crystal & space group & system & expt. & method & volume [Å³ per atom] \\
\hline
Ag$_{3}$Cl$_{6}$Fe & P2$_{1}$/c & - & - & r²SCAN+rVV10 & 21 \\
K2HgO2 & I4/mmm & no spin & K2HgO2 (I4/mmm): volume 21.42 Å³/atom (diffraction) & PBE & 22 \\
perovskite BaS$_{3}$Zr & Pnma & - & - & r²SCAN+rVV10 & 25 \\
Ba$_{2}$NbO$_{6}$Pr & P2$_{1}$/c & - & volume 15.77 Å³/atom (diffraction) & r²SCANh & 16 \\
LiSnBO3 & P-1 & - & - & r2SCAN & 14 \\
CaF$_{4}$Pb & I4$_{1}$/amd & - & - & PBE0 & 16 \\
TaRuP & Pnma & - & - & PBE & 14 \\
BiInTe3 & P3m1 & - & - & r²SCAN+rVV10 & 36 \\
Pd$_{6}$SbTm & P4/mmm & - & - & r2SCAN & 16 \\
Cr$_{5}$LiS$_{8}$ & C2/m & - & - & r2SCAN & 17 \\
ClNbSe & R3m & - & - & PBE & 24 \\
H$_{2}$MgMnO$_{4}$ & C2/c & - & - & PBE & 9 \\
Cs2NaMnCl6 & P4/mmm & - & - & r²SCAN+U+rVV10 & 27 \\
Ba$_{6}$Fe$_{3}$Ge$_{5}$Te$_{5}$ & R$\bar{3}$m & - & - & r2SCAN & 33 \\
Ba$_{3}$O$_{3}$Rb & I4/mmm & - & - & r2SCAN & 32 \\
Fe$_{5}$HfS$_{8}$ & R$\bar{3}$m & - & - & r2SCAN & 18 \\